| formula | symmetry | system | method | remark | result | lab value |
|---|---|---|---|---|---|---|
| Zr3Te2S4 | P3m1, no. 156 | - | Boltzmann equation in r²SCAN+rVV10 | - | relative coherence contribution to the lattice thermal conductivity at 300 K (BTE, r2SCAN) 1.17 %; mean phonon Γ/ω (r2SCAN+vdW, 300 K) 2.1 % | - |
| LiLa2NbO6 | P21/c | - | r²SCAN+U | - | theoretical density 6.10 g cm⁻³; energy above the convex hull of competing phases 5 meV per atom | - |
| Ba3CoNb2O9 | P-3m1 | - | r²SCAN | the magnetic order is undecided | largest site-resolved magnetic moment 2.61 Bohr magnetons; saturation magnetisation μ_0M_s 0.00 T | ordered moment 0.97 μB (for Co, 0.24 K, neutron powder diffraction), saturation moment per atom 0.1 μB (powder, in a saturating field, 0.5 K, SQUID magnetometry) |
| hcp nickel | - | - | r²SCAN | - | E_form 0.05 eV/atom | - |
| Sr3Zn2Bi4 | C2/m, no. 12 | - | r²SCAN | - | magnetization M 0.00 Bohr magnetons per atom | - |
| HgGa4Sb4Te | R3m, no. 160 | - | a fit to the RPA's screening (on r²SCAN's bands) | - | reciprocal screening length 1.13 Å⁻¹ | - |
| La2(CN2)3 | R-3c, no. 167 | - | HSE06 | - | computed Eg^dir 5.00 eV; computed Eg (with SOC) 4.94 eV; theoretical density 3.11 g cm⁻³; energy above the convex hull of competing phases 21 meV per atom | - |
| Zn2GeSiAs4 | I-4 | - | AMSET without the carriers' screening of phonons (r²SCAN's bands fitted to HSE06's, with spin-orbit coupling) | - | μh (p = 10¹⁹ cm⁻³, 600 K, AMSET) 88 cm²/Vs | - |
| Dion–Jacobson rubidium calcium niobate | - | - | MPB, on r²SCAN with the gap of HSE06 | - | min. wavelength for anomalous dispersion (negative β2) in a waveguide 640 nm | - |
| Mg2Sn2As3P | C2 | - | a thermal average over PBEsol's bands (fitted to HSE06's, with spin-orbit coupling) | - | hole conductivity effective mass (HSE06 bands) 0.539 mₑ | - |
| Al2SiSe | I-42d | gap: own, wavelength: 589, thickness: 500 | r²SCAN with independent particles and r²SCANh's gap, where absorption reaches 1 per μm | by direct transitions alone, 0.69 eV above the indirect gap | E(α = 1 μm⁻¹) 2.58 eV | - |
| Ca3Bi4O12 | Im-3m | - | r²SCAN | - | V/N 15.6 Å3/atom | - |